As measured, LaLuO3 (Pnma) has an optical gap of 5.6 eV (at an unstated temperature, on a single crystal). Within HSE06, the (11-20) facet of trigonal lanthanum lutetium oxide (LaLuO3) (#156) (5.6 Å film) is found to have a calculated bandgap of 3.60 eV.
Within HSE06, monoclinic Hf2Zr2FeNiAs2 (#6) is found to have a calculated bandgap of 0.00 eV.
Within HSEsol, monoclinic ZrPt2Se5Te (#8) is found to have a calculated bandgap of 0.95 eV.
Sr4MgZn3 (I4/mmm) was studied in HSE06, where its calculated bandgap equals 0.00 eV.